Crystal  Symmetry  Method  Mean atomic volume [Å³/atom]  experimental value
FePt2Hg  P4/mmm  GGA-PBE  16.1  -
B1 tantalum(IV) carbide  -  GGA-PBE  11.2  volume 11.04 Å³/atom (diffraction)
cesium rubidium tantalum oxide CsRb2TaO8  I-42m, #121  MACE-MPA-0 (machine-learned potential)  18.4  -
BiSbS3  R3m, #160  PET-OMat-S+D3(BJ) (machine-learned potential)  24.7  -